Calculated properties

Cr₈CN₃ [C222, no. 21]; PBEsol (remark: doubtful: the average over energy may be far from the value at the Fermi level itself, and can even change the other way); density of states within about 0.4 eV of the Fermi energy: 0.877 states/eV per atom
zinc-blende SiGe [F-43m], (110) surface, 3.9 Å film, hydrogen-capped; PBE; ionization energy: 5.10 eV
TaZnB4 [Pmmm], Cd substituting for Zn, 1 in 4; RPBE; density of states within about 0.4 eV of the Fermi energy: 0.185 states/eV per atom
HfTaC₂ [P4/mmm, no. 123], (110)-oriented surface, film thickness 11.3 Å; PBEsol; γ_surf: 1.81 J m⁻²
Cs₂RbSn₃I₉ [P3̄m1, no. 164]; PET-OMAD-S (machine-learned potential); E_f: -1.05 eV per atom
Cu2As [P4/nmm], (100) surface, 5.6 Å film; PBEsol; density of states within about 0.2 eV of the Fermi energy: 0.512 states/eV per atom
Al4Sb3As [P-43m]; PBE (remark: doubtful); εs: 13.4
ScPdZn [Cmcm, no. 63], (100)-oriented surface, film thickness 6.4 Å; r2SCAN; density of states within about 0.2 eV of the Fermi energy: 0.730 states/eV per atom
MgSc₆HfO₁₂ [C2, no. 5]; PBE; Sc–neighbour distance averaged over the 4 closest atoms: 2.027 angstrom
Cu₂InAlO₄ [R3̄m, no. 166], (112̄0)-oriented surface, film thickness 6.1 Å; RPBE+D3; electron affinity (EA): 3.98 eV
ScAlGaN3 [C2/c], (010) surface, 4.6 Å film; PBE; γ_surf: 1.92 J m⁻²
TaNbW₂Se₈ [Pmm2, no. 25], As-on-Se substitution (As_Se) (site 3 of 4), 1 in every 16 substituted; r²SCAN+D3(BJ); density of states within about 0.4 eV of the Fermi energy: 0.344 states/eV per atom
β-LiAg [Pm3̄m, no. 221]; PET-MAD-S 1.6 (machine-learned potential); atomic volume: 15.6 Å³/atom; vs experiment: volume = 15.90 Å³/atom (diffraction)
C15 ZrV2 [Fd-3m], Ta substituting for V, 25% Ta; WC (remark: doubtful); density of states within about 0.4 eV of the Fermi energy: 1.714 states/eV per atom
In₂SbBi [P4mm, no. 99]; optB88-vdW; atomic volume: 31.4 Å³/atom
AgIn [P6̄m2, no. 187], (112̄0)-oriented surface, film thickness 4.9 Å; r2SCAN (remark: doubtful: it includes the strain energy of another functional's geometry); γ_surf: 0.66 J m⁻²